Calculated properties

WLiNaS4 (No. 63) by r²SCAN + SOC → r2SCAN gap with the coupling 1.80 eV
Pb3Li2Se4 (No. 12) by r²SCAN+rVV10 → nearest neighbours (Li–Se) 2.57 Å, nearest neighbours (Pb–Se) 2.89 Å
SrYAgBr6 (P-31c) by r²SCAN+rVV10 → field gradient Vzz (Y) -0.48 ×10²¹ V/m², field gradient's asymmetry (Y) 0.00, field gradient Vzz (Br) -11.1 ×10²¹ V/m², field gradient's asymmetry (Br) 0.52, quadrupole coupling size (Br) 82.6 MHz, highest NQR line (Br) 43.1 MHz
HgC4N2H4Cl2 (C2/m) by HSE06 → calculated band gap 3.50 eV
La8Rh3IrAu4 (R-3m) by r²SCAN → electrons per atom (filled shells, La 5d) 2.1, band centre from the Fermi level (filled shells, La 5d) -2.34 eV, electrons per atom (filled shells, La 4f) 0.2, band centre from the Fermi level (filled shells, La 4f) -2.13 eV, electrons per atom (filled shells, Rh 4d) 8.4, band centre from the Fermi level (filled shells, Rh 4d) -2.42 eV
C14 Be2Mo by r²SCAN → states at the Fermi level per eV per atom of its element (Mo 4d) 0.53
GaSc3O (No. 194) by r²SCAN → bulk modulus 92 GPa
ScZrGa6 (P4/mmm) by r²SCAN → states at the Fermi level per eV per atom of its element (Sc 3d) 0.38, states at the Fermi level per eV per atom of its element (Zr 4d) 0.37, states at the Fermi level per eV per atom of its element (Ga 4s) 0.080, states at the Fermi level per eV per atom of its element (Ga 4p) 0.16
MnCsPO3F3 (No. 20) by r²SCAN+U → mean spins with what they induce (Mn) 4 μB
RaLi4P2 (No. 166) by HSE06 → calculated least direct gap 1.74 eV, calculated band gap with spin-orbit coupling 1.29 eV, calculated least direct gap with spin-orbit coupling 1.72 eV
Pd2Au3Sn2 (C2/m) by r²SCAN → colour CIELAB (L*) 83, colour CIELAB (a*) -3, colour CIELAB (b*) 9, colour CIELAB (C*) 10
Ga2MgBa5 (No. 140) by r²SCAN → mean Bader charge (Ba) 0.93 e, mean Bader charge (Mg) -1.71 e, mean Bader charge (Ga) -1.48 e
sodium cobalt carbonophosphate (No. 4) by HSE06 → calculated band gap 4.88 eV
FeCoMg14O16 (No. 47) by r²SCAN+U shifted to the HSE06 gap → onset of direct absorption at 1 per μm 5.15 eV, calculated onset above band gap 1.83 eV, onset of direct absorption at 10 per μm 5.53 eV, direct absorption at 589 nm 0.00 per μm, efficiency of an ideal solar cell 0.5 μm thick by direct absorption 0.0 %
Hf4NiAs (I422) by r²SCAN → plasma frequency 2.91 eV, rms Fermi velocity 2.36 ×10⁵ m/s, resistivity times mean free path 15.3 ×10⁻¹⁶ Ω m², lowest plasma frequency 2.60 eV, highest plasma frequency 3.46 eV, resistivity times mean free path along best axis 12.6 ×10⁻¹⁶ Ω m²
Sc4GeC2Sb (No. 187) by r²SCAN → reflectance (450 nm) 47 %, reflectance (550 nm) 53 %, reflectance (633 nm) 57 %, reflectance (650 nm) 57 %
PdZrSc (No. 63) by r²SCAN → formation energy -0.53 eV per atom
CeZnN2 (R-3m) by r²SCAN → electron density of states mass 15 m_e, effective density of conduction states at 300 K 1.5e+21 per cm³, distance to the next conduction band 0.19 eV, hole mass 1.3 m_e, hole density of states mass 3.2 m_e, effective density of valence states at 300 K 1.4e+20 per cm³
VPbF7 (No. 2) by r²SCAN+rVV10 → electron density of states mass 22 m_e, effective density of conduction states at 300 K 2.6e+21 per cm³, distance to the next conduction band 0.00 eV, hole mass 5.2 m_e, hole density of states mass 5.1 m_e, effective density of valence states at 300 K 2.9e+20 per cm³
Si2NCl5 (No. 14) by r²SCAN+rVV10 → volume 25.5 Å³ per atom [measured: volume 27.38 Å³/atom (diffraction)]
Cu4Mo (No. 139) by r²SCAN → states at the Fermi level 0.38 per eV per atom
MnK2Cl5 (No. 107) by r²SCAN+U+rVV10 → hole mass (in the ab plane) 3.1 m_e, hole mass (along c) 1.6 m_e
Ti2Pd2InBi (I-42d) by r²SCAN shifted to the HSE06 gap + SOC → refractive index at 589 nm (across c) 4.22, refractive index at 589 nm (along c) 4.09
AgNi6Fe (No. 123) by r²SCAN → resistivity times mean free path along worst axis 9.49 ×10⁻¹⁶ Ω m², spin polarisation of current 61 %
Al2Zn4Ag (No. 166) by r²SCAN → volume 15.9 Å³ per atom
Ag2NiPdF6 (P-1) by r²SCAN+U → bulk over shear modulus 4.25, longitudinal sound speed 3.51 km/s, transverse sound speed 1.49 km/s, mean sound speed 1.68 km/s, Debye temperature 211 K, minimum lattice thermal conductivity 0.64 W/(m K)
PuP2O6F2 (No. 12) by r²SCAN+rVV10 → nearest neighbours (P–O) 1.51 Å, nearest neighbours (P–F) 1.55 Å, nearest neighbours (Pu–O) 2.22 Å
ordered ZrGa0.5Al1.5 (No. 166) by r²SCAN → volume 17.4 Å³ per atom
MnHfP (No. 62) by r²SCAN → electrons per atom (filled shells, Hf 5d) 3.3, band centre from the Fermi level (filled shells, Hf 5d) -3.25 eV, electrons per atom (filled shells, Mn 3d) 5.9, band centre from the Fermi level (filled shells, Mn 3d) -2.30 eV, electrons per atom (filled shells, P 3p) 3.7, band centre from the Fermi level (filled shells, P 3p) -5.19 eV
Gd3InN (Pm-3m), 155Gd Mössbauer spectrum by r²SCAN → isomer shift against a source in SmPd3 (Gd) 0.38 mm/s, quadrupole coupling (Gd) -13.23 mm/s, field gradient Vzz (Gd) -30.1 ×10²¹ V/m², field gradient's asymmetry (Gd) 0.00
Pd2IrY3 (No. 65) by r²SCAN → states at the Fermi level 0.51 per eV per atom
ReLa7Cl12 (No. 148) by r²SCAN+rVV10 → mean Bader charge (La) 1.67 e, mean Bader charge (Re) -2.35 e, mean Bader charge (Cl) -0.78 e